First-principles data

Formula  Space group  Case  Functional  Remark  Result  measured
trigonal CV2  P-3m1  +2.4% axial strain along [11-20] at fixed cross-section  HISS  -  lowest optical phonon frequency at Γ (imaginary shown as negative) 126.9 cm⁻¹  -
tetragonal Co2HfSi2  I4/mmm  shear strain of +2.4% between the [100] and [001] directions  DFT-HSE06  without LO-TO splitting  maximum zone-center phonon frequency (no LO-TO splitting) 534 cm⁻¹  -
orthorhombic NaIn2I3  Immm  -  DFT-PBEsol  without LO-TO splitting  maximum zone-center phonon frequency (no LO-TO splitting) 129 cm⁻¹  -
Ca2HgPb  Fm-3m  on the lattice of Ca2HgGe  TPSS  -  near-Fermi-level density of states (DOS, window half-width ≈ 0.2 eV) 0.229 states/eV per atom; Fermi velocity averaged over the Fermi surface 5.089 10⁵ m/s  -
trigonal SrPbSO6  P312  -  SevenNet-l3i5+D3(BJ) (machine-learned potential)  -  Hill-averaged shear modulus G_H 40.10 GPa; Young's modulus E in the Hill approximation 105.4 GPa; elastic stiffness constant C11 207.0 GPa; elastic stiffness constant C12 123.8 GPa; elastic stiffness constant C13 46.69 GPa; elastic stiffness constant C33 99.32 GPa  -
tetragonal CaSeO4 (calcium selenate)  I4_1/a  -  DFT-r2SCAN  -  V/N 12.5 Å³ per atom  -
hexagonal TiPtSi  P6_3mc  -  DFT-PBEsol  without LO-TO splitting  maximum zone-center phonon frequency (no LO-TO splitting) 344 cm⁻¹  -
CsCl-type NiMn  -  -  mBEEF  -  net magnetic moment μ 2.44 μB per atom  -
MgZnPb2Br8  C2/m  -  r²SCAN+D3(BJ)  without LO-TO splitting  maximum zone-center phonon frequency (no LO-TO splitting) 226 cm⁻¹  -
Sn2GePb5  R3m  -  DFT (LDA)  doubtful: it includes the strain energy of another functional's geometry  formation energy per atom 0.26 eV/atom  -
rhombohedral Zr3N4 (trizirconium tetranitride)  R-3m  -  evGW0@r²SCAN  -  theoretical E_gap 1.55 eV  Zr3N4 (cubic Th3P4 type, I-43d): band gap 1.6 eV (direct; spectroscopy combined with theory, soft X-ray spectroscopy)
Sc2Sb  P4/nmm  -  DFT (LDA)  -  near-Fermi-level density of states (DOS, window half-width ≈ 0.4 eV) 0.900 states/eV per atom  -
ScInGa2N4  P3m1  at 1.5 GPa  DFT-r2SCAN  without LO-TO splitting  maximum zone-center phonon frequency (no LO-TO splitting) 702 cm⁻¹  -
rhombohedral Ga2SeTe2  R-3m  fixed Sb2SeTe2 cell  DFT (LDA)  -  near-Fermi-level density of states (DOS, window half-width ≈ 0.2 eV) 0.616 states/eV per atom  -
triclinic CuZn2As2O8  P-1  -  MACE-MPA-0 (machine-learned potential)  -  V/N 12.8 Å³ per atom  volume 12.06 Å³/atom (diffraction)
orthorhombic YAgTeSe  Cmm2  -  optB88-vdW  -  V/N 27.2 Å³ per atom  -